First-principles data

According to DFT (r2SCAN), Sc3Pd2GaSn3 intermetallic (P-6, no. 174) (fixed Sc3Pd2Al3Ga cell) has a density of states within about 0.2 eV of the Fermi level of 0.317 states/eV per atom.
Experimentally, ZnGeAs2 (I-42d) has a = 5.672, c = 11.153 Å (chalcopyrite, 298 K) and a density of 5.32 g/cm³ (chalcopyrite). According to hybrid DFT (HSE06), chalcopyrite ZnGeAs2 (I-42d) has a lattice constant a of 5.694 Å, a lattice constant c of 11.21 Å, a density of 5.261 g/cm³, a mean distance to the nearest neighbour of 2.446 Å, a shortest distance from As to its first shell of neighbours of 2.440 Å and a longest distance from As to its first shell of neighbours of 2.466 Å.
According to MS-B86bl, MnZn2InN (P4/mmm) (on the lattice of MnCo2InN) has a density of states within about 0.2 eV of the Fermi level of 0.338 states/eV per atom, a spin polarisation near the Fermi level of -19.08 % and a largest spin moment on one atom of 2.584 μB.
According to DFT (r2SCAN), Sr2MnBr6 (strontium manganese bromide) (R-3, no. 148) (remark: doubtful: it includes the strain energy of another functional's geometry) has an energy of formation of -2.10 eV per atom.
According to MACE-MPA-0 (machine-learned potential), InCo5S8 (indium cobalt sulfide) (C2/m, no. 12) has a shear modulus (Hill average) of 35.56 GPa, a Young's modulus (Hill average) of 92.75 GPa, a Poisson's ratio (Hill average) of 0.304, a longitudinal speed of sound in a polycrystal of 5.010 km/s, a transverse speed of sound in a polycrystal of 2.658 km/s and an elastic Debye temperature of 353.2 K.
At the DFT (r2SCAN) level, Ba2Ru3O8 (barium ruthenium oxide) (C2/m, no. 12) (biaxially strained by -1.2% in the (001) plane) shows a longest distance from O to its first shell of neighbours of 2.109 Å and a strain normal to the (001) plane of 1.365 %.
At the hybrid DFT (HSE06) level, LaYSi2O7 (C2/m) (C2 order with 67% unlike pairs) shows an energy of formation of -3.41 eV per atom.
At the hybrid DFT (HSE06) level, Co4LiGaGe2 (cobalt lithium gallium germanide) (P4/mmm, no. 123) shows a density of states within about 0.2 eV of the Fermi level of 0.197 states/eV per atom.
At the hybrid DFT (HSE06) level, CaPdSn intermetallic (P21/c, no. 14) shows a volume of 24.4 Å³ per atom.
Experimentally, RbH (Fm-3m) has a bulk modulus of 10 GPa (powder, high-pressure X-ray diffraction). At the r²SCAN+rVV10 level, rock-salt RbH shows a bulk modulus of 13 GPa.
At the DFT (r2SCAN) level, BaRh2Bi2 (I4/mmm) shows a volume of 26.5 Å³ per atom.
At the r²SCAN+rVV10 level, Hf2VIn intermetallic (P4/mmm, no. 123) (biaxially strained by +1% in the (001) plane) shows a density of states within about 0.2 eV of the Fermi level of 1.006 states/eV per atom, a mean Fermi velocity of 2.923 10⁵ m/s, an energy relative to the unstrained cell of 1.684 meV/atom and a mean in-plane stress, positive in tension of 1.392 GPa.
At the OFR2 level, Mg2Sn3Se2Te3 (Immm, no. 71) (biaxially strained by +1.5% in the (001) plane) shows a calculated smallest direct gap of 0.601 eV.
According to DFT-LDA, Ta4Cr3C7 (tantalum chromium carbide) (R3, no. 146) (up-up-down magnetic order) (remark: doubtful) has a volume of 9.8 Å³ per atom.
At the DFT (PBEsol) level, In2Al4As5Bi (P3m1, no. 156) (biaxially strained by -0.75% in the (0001) plane) shows a volume of 25.7 Å³ per atom.
At the RS-DDH level, CaBi2ZrO6 (calcium bismuth zirconium oxide) (R3, no. 146) (at a pressure of 8 GPa) shows a calculated band gap of 4.43 eV.
According to DFT (r2SCAN), Zr4Ag3Au5 intermetallic (I4mm, no. 107) has an energy of formation of -0.33 eV per atom.
At the PET-MAD-S 1.6 (machine-learned potential) level, NbLa4As2Te (P2/m, no. 10) (remark: without LO-TO splitting) shows a top optical phonon of 164 cm⁻¹.
According to PET-OMat-S (machine-learned potential), V2WCr2 intermetallic (R-3m, no. 166) has a lowest optical phonon at the zone centre (negative if imaginary) of 202.9 cm⁻¹.
According to LAK, SnSbO4 (I-4m2, no. 119) (remark: doubtful: it includes the strain energy of another functional's geometry) has an energy of formation of -1.61 eV per atom.
When SiO2 (amorphous) is measured, the electron mass is 0.5 m_e (film, tunnelling effective mass, thermally grown thin oxide, Fowler-Nordheim tunnelling). According to DFT (PBEsol), keatite (SiO2) (P43212, no. 96) (+2.4% shear deformation between [001] and [110]) has a mean electron mass of 0.53 electron masses.
According to DFT-LDA, Mg2PbSe2Te (Immm, no. 71) has a hole mass (harmonic mean over directions) of 0.141 m_e.
According to DFT (r2SCAN), FePd4 intermetallic (I4/m, no. 87) (parallel (FM) spin order) has a calculated band gap of 0.00 eV.
According to PET-OMat-S (machine-learned potential), PtMoO4 (P2/c) has a bulk modulus of 200 GPa.